Crystal & Symmetry & System & Method & Volume [Å³ per atom] & experiment \\
\hline
HgPtSb & P4/nmm & at 1.5 GPa & DFT-PBE & 21.0 & - \\
Heusler TaRu$_2$Al & Fm$\bar{3}$m & at 5 GPa & DFT-PBE & 14.5 & - \\
Ga$_2$BAl$_3$N$_6$ & P31m & -2% equibiaxial strain in (0001) & PET-OMAD-S (machine-learned potential) & 9.6 & - \\
Ag$_2$PbSi & P6$_3$/mmc & - & DFT-r2SCAN & 22.4 & - \\
RbNiFeAs$_2$ & I$\bar{4}$m2 & - & PET-OMat-S (machine-learned potential) & 21.1 & - \\
Cs$_2$LiBiBr$_6$ & Fm$\bar{3}$m & uniaxial strain ε = +0.5% along [111] & PBE+D3 & 35.6 & - \\
omega-phase Ti & - & at 2 GPa & DFT-PBEsol & 16.2 & Ti (P63/mmc) at ambient pressure: volume = 17.66 Å³/atom (diffraction) \\
ZnS & P6$_3$mc & - & PET-OMAD-S (machine-learned potential) & 19.2 & volume = 19.78 Å³/atom (16-layer polytype, diffraction) \\
orthorhombic HfZrPdPtSi₂ & Pmc2₁, #26 & (010) in-plane biaxial strain of -0.8% & CHGNet 0.3.0 (machine-learned potential) & 16.4 & - \\
KTlCr$_2$F$_6$ & Fm$\bar{3}$m & +1% equibiaxial strain in (001) & DFT-PBEsol & 14.4 & - \\
AlFe₂Dy & P3̄m1, #164 & - & DFT-PBE & 16.4 & - \\
ordered Sn$_{0.5}$Si$_{0.5}$O$_2$ & Cmmm & -1% equibiaxial strain in (001) & SevenNet-l3i5 (machine-learned potential) & 10.0 & - \\
ZrTi2N3 & C2/m & +2.4% biaxial strain in the (010) plane & DFT-r2SCAN & 10.8 & - \\
MoGe2 & Pnma & +1% uniaxial strain along [001] & DFT-r2SCAN & 15.8 & unstrained MoGe2 (Pnma): volume = 15.65 Å³/atom (diffraction) \\
SnPtS4 & P2/m & -0.5% biaxial strain in the (100) plane & PET-OMat-S+D3(BJ) (machine-learned potential) & 19.8 & - \\
InVP2Br2 & P-6m2 & +0.5% biaxial strain in the (0001) plane & PBE+D3(BJ) & 23.0 & - \\
Pb3STe2 & I4/mmm & - & PET-MAD-S 1.6 (machine-learned potential) & 32.4 & - \\
InSb$_3$Te$_6$ & R3m & - & vdW-DF-C09 & 32.0 & - \\
CsAsF$_6$ & R$\bar{3}$ & - & PET-MAD-S 1.6 (machine-learned potential) & 16.8 & - \\
CuAl2-type Zr$_2$Ni & - & +1.5% equibiaxial strain in (100) & DFT-r2SCAN & 18.5 & unstrained Zr2Ni (I4/mcm): volume = 18.47 Å³/atom (diffraction) \\
TiWGe & P$\bar{6}$2m & - & PET-OMat-S (machine-learned potential) & 15.9 & - \\
Be2ZnCd3O6 & P1 & - & SevenNet-0+D3(BJ) (machine-learned potential) & 12.0 & - \\
Ni2CuZn3 & P4/mmm & -2% biaxial strain in the (110) plane & DFT-PBEsol & 11.5 & - \\
Cu$_3$PAs & P$\bar{6}$m2 & - & DFT-PBEsol & 16.8 & - \\